rock-salt MgSe (Fm-3m), (001) surface, 8.2 Å film; MACE-MPA-0+D3(BJ) (machine-learned potential); specific surface energy 0.60 J m⁻²
Sn2AgPd2 (P3m1), (11-20) surface, 8.9 Å film; DFT-PBEsol; mean nearest-neighbor separation 2.679 Å; extent of the slab's atomic coordinates along the surface normal 6.915 Å; shortest interatomic contact 2.596 Å
In8O11N (P1), close pair; DFT (r2SCAN) (remark: doubtful: the cells may differ in a second way, such as a distortion that only some of them made, so their differences needn't come from the stated change); pair interaction energy (negative = attractive) 0.103 eV
VMgLiO4 (Cmcm); PBEsol+U; calculated largest eigenvalue gap in the neighborhood of the Fermi level 3.676 eV; calculated HOMO-LUMO energy gap ΔEHL 3.676 eV [measured: band gap 3.43 eV (powder, UV-Vis diffuse reflectance)]
BiSbP2O8 (Pm); r2SCAN+D4 (remark: doubtful); electron effective mass m* 1.12 m0
BiLa2O2 (I4/mmm); RPBE+D3 (remark: doubtful: it includes the strain energy of another functional's geometry); formation energy from the elements -2.67 eV per atom
Ge2Si (C2/m); DFT-PBE; length of lattice vector a 13.26 Å; unit-cell parameter b 4.006 Å; c 5.657 Å; D_calc 4.233 g/cm3; mean nearest-neighbor separation 2.412 Å; angle β between the conventional lattice vectors a and c 115.2 °
ordered Sc0.75In0.25N (R-3m), Pb-on-In substitution (PbIn), 1 in 4; DFT-PBEsol; length of lattice vector a 3.210 Å; c 31.28 Å; average of the 6 shortest interatomic distances from the doping site 2.317 Å; volumetric strain based on volume per atom 0.803 %
rock-salt LiCl, (110) surface, 3.6 Å film; HSE06+D3(BJ); calculated minimum direct energy gap 6.456 eV [measured: bulk LiCl (Fm-3m): band gap 9.4 eV]
lautite (CuAsS) (Pnma), neutral Ar interstitial, 24-atom cell, from the pure elements; rVV10 (remark: doubtful: it includes the strain energy of another functional's geometry); energy of formation 3.72 eV
NbTa2C3 (Immm), (010) surface, 6.7 Å film; DFT-PBE; density of states within about 0.2 eV of the Fermi energy 0.385 states/eV per atom
MoCr3 (Fm-3m); MACE-MPA-0 (machine-learned potential); formation energy from the elements 0.07 eV per atom
HfSeTe (P3m1), neutral vacancy on the Se sublattice (VSe), 27-atom cell, from the pure elements; r2SCAN+D3(BJ); energy of formation 4.30 eV
HfTiC2 (R-3m), (11-20) surface, 9.4 Å film; DFT-PBE; E_vac − EF 3.58 eV
CsK4 (C2/m); WC; mean atomic volume 67.0 Å³ per atom
WMoSe2Te2 (P3m1), neutral Mo-on-Te antisite (next to 3 W), 24-atom cell, from the pure elements; rev-vdW-DF2; energy of formation 4.08 eV
Sc2LuF9 (Cmmm), neutral Lu self-interstitial (Lu_{i}), 24-atom cell; DFT-PBEsol; net μ_spin per cell 1 Bohr magnetons; largest on-site spin moment 0.137 Bohr magnetons
NbHfTiC3 (P3m1), neutral Nb on the Hf site (NbHf), 24-atom cell; DFT-PBEsol; density of states within about 0.4 eV of the Fermi energy 0.277 states/eV per atom
Pd3Au2CuSn6 (P-3m1), Ga substituting for Au, 25% Ga; DFT-PBE; density of states within about 0.4 eV of the Fermi energy 0.404 states/eV per atom
AlNaK2As2 (Ibam), (010) surface, 15.1 Å film; DFT (LDA); calculated band gap 0.74 eV
D022-TiGa3 (I4/mmm), neutral Ga vacancy (site 2 of 2), 36-atom cell, Ti-rich; PET-OMat-S (machine-learned potential); energy of formation 0.99 eV
Nb2TiHf3N6 (C2/m); DFT-PBE; mean atomic volume 11.1 Å³ per atom
ordered Sc0.5In0.5N (R-3m), C-on-N substitution (CN), 1 in 14; DFT-PBEsol; length of lattice vector a 3.264 Å; c 15.57 Å; average of the 6 shortest interatomic distances from the doping site 2.290 Å; volumetric strain based on volume per atom 0.781 %
Ni (Fm-3m), (111) surface, 4.1 Å film; DFT-PBE; mean nearest-neighbor separation 2.443 Å; extent of the slab's atomic coordinates along the surface normal 1.976 Å; shortest interatomic contact 2.443 Å